InGa7Se4S4 [Cm, no. 8], +2% axial strain in the [010] direction by PBE+D3(BJ) -> theoretical band gap 0.89 eV
Ag2InAlSe4 [Aem2] by DFT-PBEsol -> theoretical band gap 0.00 eV
ZnSe (zinc(II) selenide) [R3m, no. 160], at the lattice parameters of ZnS by DFT-PBEsol -> theoretical band gap 1.90 eV [experimental value: unstrained ZnSe (zincblende, F-43m): band gap = 2.67 eV]
ordered In0.5Ga0.5Se [R3m, no. 160] by DFT (LDA) -> theoretical band gap 0.24 eV
Zn6S5Se [P-4m2, no. 115], +4.5% axial strain in the [110] direction by DFT-r2SCAN -> theoretical band gap 2.41 eV
fluorite-type strontium fluoride by GW (G0W0@PBEsol) -> theoretical band gap 10.25 eV
wurtzite gallium(III) nitride by GW (G0W0@PBE) -> theoretical band gap 2.54 eV [experimental value: band gap = 3.4 eV (hexagonal)]
HfWCoSi2 [I-4m2], +3% biaxial strain in the (001) plane by DFT-PBEsol -> theoretical band gap 0.00 eV
ordered InTe0.5Se0.5, sheet, +2% equibiaxial in-plane strain by DFT-PBE -> theoretical band gap 0.93 eV
Ba2BiTaO6 [Pmm2, no. 25] by DFT-PBE -> theoretical band gap 2.09 eV [experimental value: Ba2BiTaO6 (R-3): band gap = 3.2 eV (film, 40 nm, optical absorption)]
Ca3SiSe [Imma] by DFT-HSE06 -> theoretical band gap 0.92 eV
HfGeO4 (hafnium germanate) [Cmmm, no. 65] by GW (G0W0@PBE) -> theoretical band gap 3.37 eV
NbRuCo2 [P4/mmm, no. 123] by DFT-PBEsol -> theoretical band gap 0.00 eV
Ge6SSe2Te3 [C2, no. 5], (001) biaxial strain, ε_∥ = +1%, ε_⊥ = 0 by HSE06@PBE (remark: doubtful: the step to a band edge, which was taken from another method's bands, may not hold here) -> theoretical band gap 0.63 eV
Pb2InTaO6 [P4/mmm] by vdW-DF-cx -> theoretical band gap 1.47 eV
monoclinic ZrO2 [P21/c], -4.5% biaxial strain in the (001) plane by GW (G0W0@PBEsol) -> theoretical band gap 5.59 eV [experimental value: unstrained ZrO2 (P21/c): band gap = 5.5 eV]
Rb2Cs2Se3S3 [Cm, no. 8] by PW91 -> theoretical band gap 0.87 eV
TaSnPtS6 [P3m1] by DFT-PBEsol -> theoretical band gap 0.00 eV
Sn3MoSe6Te2 [Pm, no. 6] by DFT-PBEsol -> theoretical band gap 0.00 eV
KAsO3 (potassium metaarsenate) [Fd-3m, no. 227] by DFT-PBE -> theoretical band gap 0.00 eV
GaAlO3 [Cm, no. 8], (010) in-plane biaxial strain of -1% by HSE06@PBE -> theoretical band gap 4.89 eV [experimental value: GaAlO3 (alloy, R-3c): band gap = 6.45 eV (film, XPS energy-loss onset)]
Sr3Hf2SnO9 [P4/mmm, no. 123] by DFT-r2SCAN -> theoretical band gap 3.35 eV
MgTe3 [P-421m, no. 113] by DFT-PBE -> theoretical band gap 0.47 eV
BiSb3SeTe5 [R3m, no. 160], (0001) biaxial strain, ε_∥ = +2%, ε_⊥ = 0 by PBE+D3(BJ) -> theoretical band gap 0.00 eV